DFT results

Formula	Space group	System	Functional	Remark	Result	lab value
Pb3CdS4	Pmmm, No. 47	-	GAM	doubtful	hole mass (harmonic mean over directions) 0.183 m_e	-
Cu2HgPbS4	I-42m	at 3 GPa	PBEsol	-	density of states within about 0.2 eV of the Fermi level 0.249 states/eV per atom	-
CdZn2SeTe2	P2, No. 3	+2.4% [010] uniaxial strain	PBEsol	-	energy relative to the unstrained cell 2.725 meV/atom; uniaxial stress, positive in tension 1.480 GPa	-
SiCl4 (silicon tetrachloride)	I-43m, No. 217	-	HSE06+D3	-	calculated smallest direct gap 7.675 eV	-
Ba2NF	R-3m, No. 166	(0001)-plane biaxial strain: +2.4%	BLYP	-	volume 25.1 Å³ per atom	-
GaAlB3N5	R3m, No. 160	under an applied pressure of 5 GPa	r2SCAN	-	lowest optical phonon at the zone centre (negative if imaginary) 129.7 cm⁻¹	-
Cu3V2O8 (copper(II) orthovanadate)	P-1, No. 2	-	r2SCAN	-	net magnetic moment 0.23 μB per atom	-
ScTiRh	P4/nmm, No. 129	-	BEEF-vdW	-	volume 17.9 Å³ per atom	-
HfAgZnIn	P4mm, No. 99	-	PBEsol	-	density of states within about 0.2 eV of the Fermi level 0.440 states/eV per atom; mean Fermi velocity 5.616 10⁵ m/s; shear modulus (Hill average) 43.10 GPa; Young's modulus (Hill average) 114.0 GPa; elastic constant C11 152.9 GPa; elastic constant C12 80.97 GPa	-
K3Ag3Bi2	R-3m, No. 166	-	PBEsol+SOC	doubtful: it includes the strain energy of another functional's geometry	formation energy -0.22 eV per atom	-
CsAgPbF6	P312	-	r²SCAN+SOC	-	calculated band gap 1.59 eV	-
zinc-blende gallium antimonide	-	-	PBEsol	without LO-TO splitting	highest zone-center phonon frequency 221 cm⁻¹	highest zone-centre phonon 226 cm⁻¹ (by Raman scattering, on a bulk sample)